In experiments on NaNbO3 (R-3), the volume is 12.83 Å³/atom (diffraction).
Q: What does optB88-vdW give for ilmenite-type sodium metaniobate?
A: The atomic volume is 13.0 Å3/atom.

Q: What does optB88-vdW give for SnCoLa2 in R3m (+1.6% (11-20) biaxial strain)?
A: The atomic volume is 25.9 Å3/atom.

Task: estimate the PET-MAD-S 1.6 (machine-learned potential) result for Al2MgBaSi in Imm2.
Answer: atomic volume 23.6 Å3/atom

Task: estimate the r²SCAN result for Y6Ge3Se2S in C2/m (+1.5% (001) biaxial strain).
Answer: atomic volume 25.1 Å3/atom

Q: What does r²SCAN give for PdPtLa2P2 in P-6m2 (-1% (0001) biaxial strain)?
A: The atomic volume is 20.9 Å3/atom.

Q: What does PET-OMat-S (machine-learned potential) give for AlGa2PSb2 in P3m1?
A: The atomic volume is 27.0 Å3/atom.

Q: What does vdW-DF2 give for Al2Si in P4/nmm?
A: The atomic volume is 18.1 Å3/atom.

Q: What does HISS give for Ir3Co2Ti3 in P-62m (-2.4% [0001] uniaxial strain)?
A: The atomic volume is 13.2 Å3/atom.

Q: What does GGA-PBEsol give for HfGe2SiO8 in I-4m2?
A: The atomic volume is 10.6 Å3/atom.

Q: What does r²SCAN give for iridium monoboride in P6_3/mmc?
A: The atomic volume is 10.4 Å3/atom.

Task: estimate the rev-vdW-DF2 result for Ti2S2SeTe in P3m1.
Answer: atomic volume 21.6 Å3/atom

Task: estimate the GGA-PBEsol result for AlGa2As3 in F222.
Answer: atomic volume 18.2 Å3/atom

Task: estimate the r2SCAN+SOC result for Ta3Ir2NiZnAl2 in Amm2.
Answer: atomic volume 15.0 Å3/atom

Task: estimate the PET-OMat-S (machine-learned potential) result for AlGaAsSb in Pmm2 (1.5 GPa).
Answer: atomic volume 26.1 Å3/atom

Q: What does PET-OMAD-S (machine-learned potential) give for Au2Pt in P-3m1?
A: The atomic volume is 16.2 Å3/atom.

Task: estimate the r²SCAN result for Bi2Ca4SrO2 in Pmm2.
Answer: atomic volume 25.1 Å3/atom

Q: What does r2SCAN+D3(BJ) give for CaMgO2 in R-3m (-1.6% (0001) biaxial strain)?
A: The atomic volume is 11.0 Å3/atom.

Task: estimate the HSE12 result for Al3GaN3P in Cm.
Answer: atomic volume 12.7 Å3/atom

Q: What does HISS give for CuIrMg4 in I422 (5 GPa)?
A: The atomic volume is 17.0 Å3/atom.

Q: What does PET-MAD-S 1.6+D3(BJ) (machine-learned potential) give for AlZn2AgS4 in I-42m?
A: The atomic volume is 20.1 Å3/atom.

Task: estimate the PET-OMat-S (machine-learned potential) result for Ba3WO6 in C2/m.
Answer: atomic volume 17.7 Å3/atom

When Si3N4 (P63/m) is measured, the volume is 10.39 Å³/atom (150 K, diffraction).
Q: What does GGA-PBEsol give for gamma-trisilicon tetranitride in Fd-3m?
A: The atomic volume is 8.3 Å3/atom.

Q: What does LC-ωPBE give for Nb5TaZr2S12 in P1?
A: The atomic volume is 21.1 Å3/atom.

Q: What does HSE06 give for SnHgAgCuSe2Te2 in C2 (+0.8% (010) biaxial strain)?
A: The atomic volume is 29.5 Å3/atom.

Q: What does r²SCAN give for PdPt6Mg in Fm-3m?
A: The atomic volume is 15.1 Å3/atom.

Task: estimate the GGA-PBEsol result for Ca2SrBr6 in P-62m.
Answer: atomic volume 27.3 Å3/atom

Q: What does HSEsol give for CaLaPdZn2 in Imm2?
A: The atomic volume is 22.2 Å3/atom.

Task: estimate the PET-OMat-S (machine-learned potential) result for Zn6SeTe5 in P-4m2.
Answer: atomic volume 28.5 Å3/atom

Q: What does rev-vdW-DF2 give for Cd3Mg2Se3Te2 in R3m (-3.6% [0001] uniaxial strain)?
A: The atomic volume is 30.1 Å3/atom.

Task: estimate the LDA result for ordered W0.5Mo0.5Pt in P4/mmm.
Answer: atomic volume 14.7 Å3/atom

Task: estimate the r²SCAN result for HfRh2Pt in P4/mmm.
Answer: atomic volume 15.3 Å3/atom

Task: estimate the PET-MAD-S 1.6 (machine-learned potential) result for Fr2AgScBr2Cl4 in I4/mmm.
Answer: atomic volume 30.7 Å3/atom